We ran HSEsol+SOC on the (010) facet of AgS₂Sb [Pnma] (9.6-Å-thick slab) and found that its electron affinity is 3.97 eV.

When the (100) facet of Al₂In₃Sb₅ [I4̄m2] (4.5-Å-thick slab) is calculated with LDA, the electron affinity is 3.99 eV.

When the (110) facet of Br₃CsPd [C2/c] (6.3-Å-thick slab) is calculated with N12, the electron affinity is 3.76 eV.

When the (010) facet of GaIn₂P₂Sb [Cm] (6.3-Å-thick slab) is calculated with r2SCAN, the electron affinity is 4.51 eV.

When a freestanding sheet of MoReSe₆Ta [Cm] (3-layer stack) is calculated with r2SCAN+D3(BJ) (remark: doubtful), the electron affinity is 4.27 eV.

When the (100) facet of BaCuPS₄ [I4̄] (13.5-Å-thick slab) is calculated with HISS, the electron affinity is 2.16 eV.

When the (11-20) surface of CdHgS2 [P3m1] (10.4 Å film) is calculated with LDA, the electron affinity is 4.70 eV.

We ran r2SCAN on the (11-20) surface of Ga3AlPAs3 [P3m1] (5.9 Å film) and found that its electron affinity is 4.48 eV.

We ran r2SCAN+D3(BJ) on the (001) surface of Sb2O3 [Pccn] (10.8 Å film) and found that its electron affinity is 3.29 eV.

When a freestanding sheet of AgP₂S₆V [P2/c] (number of layers: 1) is calculated with rVV10 (remark: not the ground state), the electron affinity is 5.65 eV.

When the (101) facet of AuGaSe₂ [P4₂/m] (13.2-Å-thick slab) is calculated with HSEsol, the electron affinity is 3.55 eV.

We ran LDA on a freestanding sheet of InS₃Sc [Cmc2₁] (number of layers: 1) and found that its electron affinity is 4.83 eV.

When the (110) facet of Hg₂SSe [I4̄2d] (12.7-Å-thick slab) is calculated with r2SCAN, the electron affinity is 5.01 eV.

As measured, ClNa (Fm-3m) has an electron affinity of 0.8 eV (published photoelectric threshold minus luminescence-excitation gap). We ran PBEsol on the (001) facet of rocksalt ClNa [Fm3̄m] (8.4-Å-thick slab) and found that its electron affinity is 1.65 eV.

When the (100) facet of As₂Be [P2₁/c] (8.4-Å-thick slab) is calculated with PBEsol, the electron affinity is 4.01 eV.

We ran PBEsol on the (100) facet of BaN₂Zr [P4/nmm] (4.1-Å-thick slab) and found that its electron affinity is 1.38 eV.